Ba2GdInSe5 (Cmc21): theory against experiment

### Band gap
| source | value | notes |
|---|---|---|
| LAK | 1.78 eV | calculated |
| PBE | 1.13 eV | calculated |
| LAK, on the r2SCAN+rVV10 structure | 1.91 eV | calculated |
| HSE06 | 2.04 eV | calculated |
| r2SCANh, on the r2SCAN+rVV10 structure | 2.11 eV | calculated |
| PBE0 | 2.75 eV | calculated |
| BLYP | 1.10 eV | calculated |
| BEEF-vdW | 1.13 eV | calculated |
| r²SCAN | 1.53 eV | calculated |
| PBEsol | 1.03 eV | calculated |
| LDA | 0.99 eV | calculated |
| r2SCANh | 2.17 eV | calculated |
| r2SCAN+rVV10 | 1.55 eV | calculated |
| r2SCAN+U, with Gd³⁺ and U = 5 eV, on the r2SCAN+rVV10 structure | 1.52 eV | calculated |
| expt. | 2.24 eV | diffuse reflectance |

### Volume
| source | value | notes |
|---|---|---|
| optB86b-vdW | 29.77 Å³/atom | calculated |
| PBEsol | 29.03 Å³/atom | calculated |
| PBE | 30.97 Å³/atom | calculated |
| LDA | 27.99 Å³/atom | calculated |
| PBE0 | 30.56 Å³/atom | calculated |
| HSEsol | 29.31 Å³/atom | calculated |
| RPBE | 32.67 Å³/atom | calculated |
| BLYP | 33.28 Å³/atom | calculated |
| HSE06 | 30.6 Å³/atom | calculated |
| r2SCAN+D4 | 30.2 Å³/atom | calculated |
| r²SCAN | 30.62 Å³/atom | calculated |
| LAK | 31.95 Å³/atom | calculated |
| revPBE+D3 | 29.05 Å³/atom | calculated |
| rVV10 | 30.91 Å³/atom | calculated |
| expt. | 29.57 Å³/atom | 153 K, diffraction |